Calculated properties

NaBiF6 (#225), same cell size and shape as NaSbF6 by rev-vdW-DF2 (remark: doubtful) → directional harmonic mean hole mass ⟨1/mh*⟩⁻¹ 4.132 m0
InBAsSb (#6) by DFT-LDA → DOS within ~0.2 eV of EF 0.325 states/eV per atom
WMo3S6Se2 (#187), +1.5% axial strain in the [11-20] direction by GFN1-xTB (tight binding) → volume 18.2 Å^3/atom
TiTa2NbCo8 (#156) by GGA-PBEsol → DOS within ~0.4 eV of EF 1.397 states/eV per atom, spin polarisation near the Fermi level -7.63 %, maximum local spin moment 0.610 Bohr magnetons
IrPt3GeSi3 (#6) by r²SCAN → DOS within ~0.2 eV of EF 0.223 states/eV per atom
CaZnBiF (#129) by PET-MAD-S 1.6 (machine-learned potential) (remark: without LO-TO splitting) → maximum zone-center phonon frequency (no LO-TO splitting) 255 cm^-1
CoNi (#166) by GGA-PBEsol → volume 10.4 Å^3/atom
cubic perovskite BaZrO3 by GGA-PBEsol → volume 14.9 Å^3/atom; vs experiment: volume 14.73 Å³/atom (diffraction)
CdZnTe2 (P-4m2), -1% biaxial strain in the (001) plane by GGA-PBE → effective mass of electrons 0.06 m0
GaAs by HSE06@PBE → computed band-gap energy 0.85 eV; vs experiment: band gap 1.5 eV (0 K)
Ni5AuZn6 (Pmmm), -0.5% uniaxial strain along [100] by GGA-PBEsol → cell parameter a 3.366 Å, unit-cell edge length b 5.363 Å, lattice parameter c 8.048 Å, mass per unit volume 10.09 g/cm³, mean nearest-neighbor separation 2.506 Å, minimum distance from Zn to its nearest neighbors 2.475 Å
InGaN2 (#115) by PET-MAD-S 1.6 (machine-learned potential) → volume 13.4 Å^3/atom
Tl2Na3Ag3Se4 (#8), same cell size and shape as K2Na3Ag3Se4 by HSE06@PBE → computed smallest valence-to-conduction band gap at the same k-point 1.707 eV
wurtzite GaN (P63mc), +3.6% biaxial strain in the (0001) plane, other dimensions held by r²SCAN → strain energy per atom 40.77 meV/atom, avg. in-plane stress (+ = tension) 14.81 GPa
Ti7PdSi8 (#6) by r²SCAN (remark: doubtful: it includes the strain energy of another functional's geometry) → formation energy per atom -0.67 eV atom⁻¹
ScSb3Se4Te2 (#160), biaxially strained by +1% in the (0001) plane by PET-OMat-S+D3(BJ) (machine-learned potential) → volume 27.7 Å^3/atom
FeI2, sheet, +2% uniaxial strain along a shortest lattice vector, other dimensions held by GGA-PBEsol → work function φ 4.91 eV
scheelite-type HfGeO4, under 5 GPa pressure by LAK → computed smallest valence-to-conduction band gap at the same k-point 5.302 eV
Ga6O (#166) by MACE-MPA-0 (machine-learned potential) → volume 21.2 Å^3/atom
Cu2HgSiSe4 (I-4), -1.6% biaxial strain in the (001) plane by MACE-MPA-0+D3(BJ) (machine-learned potential) → volume 22.3 Å^3/atom
Tl2Y2S3O (#6), biaxially strained by +2% in the (001) plane by GGA-PBE → directional harmonic mean hole mass ⟨1/mh*⟩⁻¹ 0.461 m0, strain energy per atom 6.329 meV/atom, avg. in-plane stress (+ = tension) 1.970 GPa
CaH2GeO4 (I-42d) by GGA-PBEsol → effective mass of electrons 0.43 m0
TiSiC2 (#156) by r²SCAN → mass per unit volume 3.646 g/cm³, mean nearest-neighbor separation 1.842 Å, cell parameter a 3.039 Å, lattice parameter c 17.07 Å, mean first-shell distance at the Ti site 2.232 Å
TaWGe2Si2 (#12), +3% equibiaxial strain in (010), other strain components zero by GGA-PBEsol → mean nearest-neighbor separation 2.721 Å, minimum distance from Si to its nearest neighbors 2.717 Å, longest Si bond length in the first coordination shell 2.829 Å